Calculated properties

| Compound | Space group | System | Method | Remark | Result | measured |
|---|---|---|---|---|---|---|
| SnSiO4 (100) surface | P-421m, no. 113 | d_slab = 6.7 Å | PBE | - | electron affinity χ 5.6 eV | - |
| Sr4MgZnN4 (100) surface | Cmmm, no. 65 | d_slab = 8.1 Å | LDA | - | calculated smallest valence-to-conduction band gap at the same k-point 0.214 eV | - |
| CoCu (100) surface | C2/m, no. 12 | d_slab = 4.0 Å | PBEsol | - | total magnetic moment per atom 0.8 Bohr magnetons per atom | - |
| calcite-type InBO3 | - | Si dopant on a B site, Si doping level: 25% | RPBE | - | calculated max. energy gap near E_F 2.082 eV; calculated ε(lowest unoccupied) − ε(highest occupied) 0.000 eV | undoped InBO3 (R-3c): band gap 5.4 eV (powder) |
| Mo3Se2S4 | - | nanosheet | PBE | - | unit-cell edge length a 5.584 angstrom; distance between the outermost atomic planes 3.451 angstrom | - |
| Ga2AlPAs2 | P3m1 | - | PBEsol | without LO-TO splitting | highest-frequency Γ mode without LO–TO splitting 411 1/cm | - |
| CoNiSi4 | P4/mmm | Mn substituting for Co, 1 in 4 | LDA | doubtful: it includes the strain energy of another functional's geometry | substitutional energy 1.2 eV | - |
| L12 AgPt3 | - | - | PET-MAD-S 1.6 (machine-learned potential) | - | E_f 0.0 eV/atom | - |
| hexagonal FeGe | - | - | PET-OMat-S (machine-learned potential) | - | E_f -0.1 eV/atom | - |
| W2MoReS8 | Pm, no. 6 | - | PBEsol | - | calculated electronic band gap 0.0 eV | - |
| Fe2PtNi3 (110) surface | P4/mmm, no. 123 | d_slab = 5.4 Å | PBEsol | - | work function Φ 5.0 eV | - |
| ScIn2AlN4 | Pmmm | - | PBEsol | - | E_f -0.8 eV/atom | - |
| TiTaGe2 (010) surface | Amm2, no. 38 | d_slab = 7.6 Å | PBE | - | density of states N(E) averaged over approximately E_F ± 0.2 eV 0.855 states/eV per atom | - |
| PdSe2 | Pbca | neutral Pd-on-Se antisite, 24-atom cell | r2SCAN | - | density of states N(E) averaged over approximately E_F ± 0.4 eV 0.566 states/eV per atom | - |
| Ga2TeSe | P3m1, no. 156 | nanosheet, number of layers: 3 | HSE06@PBE | doubtful | IP 5.5 eV | - |
| FePt2Ni | R3m | - | PBEsol | - | density of states N(E) averaged over approximately E_F ± 0.4 eV 1.052 states/eV per atom; spin polarization around the Fermi energy -37.52 %; max. atomic spin moment m_s 2.892 μB | - |
| ZnTe | R3m, no. 160 | Cl dopant on a Te site, 25% Cl doping, +2% biaxial strain in the (111) plane | PBE+D3 | - | calculated max. energy gap near E_F 0.686 eV; calculated ε(lowest unoccupied) − ε(highest occupied) 0.000 eV | undoped ZnTe (F-43m): band gap 2.39 eV (2 K) |
| MnCuSb | F-43m | - | PBEsol | not the ground state | unit-cell edge length a 5.973 angstrom | a = 6.088 Å (cubic half-Heusler) |
| PtNiGe2 | P21/m | - | PBE | - | closest atom–atom distance 2.358 angstrom | - |
| YRu3B2 | P6/mmm, no. 191 | - | r2SCAN | - | cell volume per atom 13 Å³ per atom | volume 13.13 Å³/atom (diffraction) |
| CrCl3 | - | nanosheet | HSE06 | - | calculated electronic band gap 3.9 eV | - |
| TaNbS8 | P422, no. 89 | Se dopant on a S site, Se doping level: 12.5% | WC | - | density of states N(E) averaged over approximately E_F ± 0.4 eV 0.249 states/eV per atom | - |
| B5N3As2 | R3m, no. 160 | - | PET-OMat-S (machine-learned potential) | - | compression modulus 192 GPa | - |
| Ca2Cl3Br (11-20) surface | P-6m2, no. 187 | d_slab = 7.1 Å | PBE0@PBE | - | IP 7.6 eV | - |